DFT results

compound & symmetry & case & method & result & expt. \\
\hline
orthorhombic Zr₂NbMoN₄ & Pmm2 & - & LDA & a 3.003 angstrom; unit cell dimension b 5.463 angstrom; unit-cell parameter c 5.212 angstrom & - \\
orthorhombic Ba₂SiO₄ & Pnma & - & PBEsol & a 7.501 angstrom; unit cell dimension b 5.778 angstrom; unit-cell parameter c 10.24 angstrom & a = 7.513, b = 5.772, c = 10.225 Å (diffraction, on the paper's own axes) \\
trigonal ordered Sn₀.₂₅Si₀.₂₅Ge₀.₅ & P3m1 & indium atom occupying a tin lattice site (next to 4 Ge), 1 in 8 & PBE & a 4.157 angstrom; unit-cell parameter c 13.80 angstrom; avg. dopant–NN distance (4 neighbors) 2.612 angstrom; change in cell volume per atom -0.379 % & - \\
orthorhombic MgZnSiO₄ & I2₁2₁2₁ & - & PBEsol & a 6.516 angstrom; unit cell dimension b 6.831 angstrom; unit-cell parameter c 7.134 angstrom & - \\
monoclinic ordered YTa₀.₅Nb₀.₅O₄ & C2 & calcium atom occupying an yttrium lattice site (site 1 of 2), 1 in 4 & PBEsol & a 7.007 angstrom; unit cell dimension b 10.92 angstrom; unit-cell parameter c 5.049 angstrom; avg. dopant–NN distance (8 neighbors) 2.405 angstrom; change in cell volume per atom 0.832 % & - \\
HFeO2 & Pmn21 & Ga substituting for Fe, 1 in 8 & PBEsol & a 2.804 angstrom; unit cell dimension b 4.206 angstrom; unit-cell parameter c 4.717 angstrom; avg. dopant–NN distance (6 neighbors) 1.968 angstrom & - \\
bcc Fe & Im-3m & substitutional copper impurity, 1 in 32 & PBE & a 2.836 angstrom; avg. dopant–NN distance (8 neighbors) 2.475 angstrom; change in cell volume per atom 0.585 % & - \\
monoclinic Ti₃Mo₄ & C2/m & - & PBE & a 18.23 angstrom; unit cell dimension b 4.362 angstrom; unit-cell parameter c 2.812 angstrom; crystal density 7.857 g cm⁻³; average distance from each atom to its closest neighbor 2.658 angstrom; angle β between the conventional lattice vectors a and c 94.31 deg & - \\
orthorhombic Ti₂MoSi₆ & C222 & tungsten atom occupying a molybdenum lattice site, 1 in 4 & r2SCAN & a 4.685 angstrom; unit cell dimension b 8.121 angstrom; unit-cell parameter c 6.483 angstrom; avg. dopant–NN distance (10 neighbors) 2.655 angstrom; change in cell volume per atom -0.017 % & - \\
Ge9Si & R3m & In substituting for Ge (site 4 of 9), 1 in 36 & LDA & a 3.966 angstrom; unit-cell parameter c 48.72 angstrom; avg. dopant–NN distance (4 neighbors) 2.529 angstrom; change in cell volume per atom 1.112 % & - \\
rhombohedral ordered Sn₀.₅Ge₂.₅N₄ & R-3m & carbon atom occupying a nitrogen lattice site (next to 4 Ge), 1 in 16 & LDA & a 5.867 angstrom; unit-cell parameter c 14.62 angstrom; avg. dopant–NN distance (4 neighbors) 2.032 angstrom; change in cell volume per atom 0.884 % & - \\
TaSnSe4 & P-3m1 & Sb substituting for Ta, 1 in 4 & PBE+D3(BJ) & a 3.745 angstrom; unit-cell parameter c 11.96 angstrom; avg. dopant–NN distance (6 neighbors) 2.769 angstrom; change in cell volume per atom 3.887 % & - \\
wolframite-type ScNbO₄ & - & - & PBEsol & a 4.813 angstrom; unit cell dimension b 5.666 angstrom; unit-cell parameter c 5.076 angstrom; crystal density 4.845 g cm⁻³; average distance from each atom to its closest neighbor 1.940 angstrom; angle β between the conventional lattice vectors a and c 91.16 deg & - \\
rhombohedral Li₈CeO₆ & R-3 & - & PBEsol & a 5.580 angstrom; unit-cell parameter c 16.02 angstrom & a = 5.643, c = 16.027 Å (Li8SnO6 type) \\
trigonal YScInN₃ & P-3m1 & carbon atom occupying a nitrogen lattice site (next to 3 In and 3 Sc), 1 in 18 & PBEsol & a 3.333 angstrom; unit-cell parameter c 15.89 angstrom; avg. dopant–NN distance (6 neighbors) 2.305 angstrom; change in cell volume per atom 0.583 % & - \\
monoclinic ordered Hf₀.₅Zr₀.₂₅Ti₀.₂₅Si₂ & Pm & - & LDA & a 7.207 angstrom; unit cell dimension b 3.604 angstrom; unit-cell parameter c 7.289 angstrom & - \\